## Cd3Mg2S6Zn (P2/m, #10)
HSE06@PBE results
calculated smallest direct gap: 1.866 eV

## Al2As4Ra2Sr (C2/m, #12)
sX-LDA results
calculated smallest direct gap: 0.512 eV

## Ga2STe2 (Imm2, #44)
HSE06 results
calculated smallest direct gap: 2.425 eV
hole mass (harmonic mean over directions): 0.394 m_e

## Al8C2OS7 (Cm, #8), ε_biax = +1.5% in the (010) plane, all other strains zero
GLLB-SC results
calculated smallest direct gap: 3.995 eV

## Ba4O7SSn2 (C2/m, #12)
HSE06 results
calculated smallest direct gap: 3.379 eV

## wurtzite CdSe (P63mc, #186), -2.4% strain applied along the [1-100] axis
GGA-PBEsol results
calculated smallest direct gap: 0.467 eV
expt.: unstrained CdSe (P63mc): band gap = 1.7 eV (bulk)

## tetragonal P2Zn3, at p = 20 GPa
B3LYP results
calculated smallest direct gap: 1.318 eV
expt.: P2Zn3 (P42/nmc) at ambient pressure: band gap = 1.5 eV

## SO2 (Aea2)
PBEsol+D3(BJ) results
calculated smallest direct gap: 3.475 eV

## ordered Si0.375Ge0.625 (R3m, #160), -1.5% (0001) biaxial strain
evGW0@r2SCAN results
calculated smallest direct gap: 1.671 eV

## AgCuO3Sb (Pc, #7), at the lattice parameters of CuAgBiO3
GW (G₀W₀@r2SCAN) results
calculated smallest direct gap: 1.837 eV

## Al2GaInN4 (C2/m, #12), -0.75% strain applied along the [001] axis
GGA-PBEsol results
calculated smallest direct gap: 2.070 eV

## N (P-1, #2), +1.5% strain applied along the [010] axis
HSE06+D3(BJ) results
calculated smallest direct gap: 9.209 eV
hole mass (harmonic mean over directions): 4.801 m_e
expt.: N2 (Pa-3): optical gap = 8.5 eV (film, 6 K, VUV absorption)

## Br3Cs2Tl (Immm, #71)
HSE06 results
calculated smallest direct gap: 4.660 eV

## CsCl-type SeSr
GLLB-SC results
calculated smallest direct gap: 3.251 eV
expt.: SeSr (NaCl structure, Fm-3m): smallest direct gap = 4.47 eV (2 K, at X)

## AgF6Rb (R-3, #148)
evGW0@r2SCAN results
calculated smallest direct gap: 6.231 eV

## BeZn4Se5 (I-4)
HSE06 results
calculated smallest direct gap: 2.822 eV
hole mass (harmonic mean over directions): 0.316 m_e

## Br6SbSnTl (P312, #149)
HSE06 results
calculated smallest direct gap: 2.798 eV

## CaZnO2 (Pmmn), +2.4% biaxial strain in the (001) plane
LDA results
calculated smallest direct gap: 2.691 eV

## O2Si (P-3m1, #164)
HSE06+D3(BJ) results
calculated smallest direct gap: 8.852 eV
expt.: O2Si (P42/mnm): optical gap = 8.75 eV (single crystal, 290 K, optical absorption threshold)

## BeCdHgSe3 (Cm, #8)
B3LYP results
calculated smallest direct gap: 1.768 eV

## CAsF5N2OS2 (P21/c)
HISS results
calculated smallest direct gap: 4.454 eV

## Ag3FO4S (P-43m, #215)
GGA-PBEsol results
calculated smallest direct gap: 1.689 eV

## H11Na2O8P (Pmn21, #31), +3% strain applied along the [100] axis
r2SCAN+D3(BJ)-ATM results
calculated smallest direct gap: 5.957 eV

## C2LiN3 (Cmcm, #63)
HSE06+D3(BJ) results
calculated smallest direct gap: 5.474 eV